Simulation summary

Crystal  Space group  Functional  Remark  Highest Γ-point phonon frequency [cm-1]  measured
CoSb<sub>3</sub> skutterudite  -  revPBE  without LO-TO splitting  252  highest zone-centre phonon = 275 cm⁻¹ (skutterudite, infrared-active Fu mode, far-infrared reflection)
ClHg  I4/mmm  rev-vdW-DF2  without LO-TO splitting  258  highest zone-centre phonon = 270 cm⁻¹ (A1g symmetric Hg-Cl stretch, Raman)
wurtzite CdSe  P6<sub>3</sub>mc  GGA-PBE  without LO-TO splitting  173  -
cubic CdF<sub>2</sub>  -  r²SCAN  without LO-TO splitting  313  highest zone-centre phonon = 315 cm⁻¹ (300 K, Raman scattering)
stannite Cu<sub>2</sub>Se<sub>4</sub>SnZn  -  RPBE  without LO-TO splitting  206  Cu2Se4SnZn (I-4): highest zone-centre phonon = 236 cm⁻¹ (powder, Raman)
B1 INa  -  HSE  without LO-TO splitting  106  INa (Fm-3m): highest zone-centre phonon = 115 cm⁻¹ (film, far-infrared transmission)
AgGaTe<sub>2</sub>  I-42d  optB88-vdW  without LO-TO splitting  191  -
rutile F<sub>2</sub>Mn  -  optB88-vdW  without LO-TO splitting  454  highest zone-centre phonon = 480.5 cm⁻¹ (rutile, antiferromagnetic, 5 K, Raman scattering)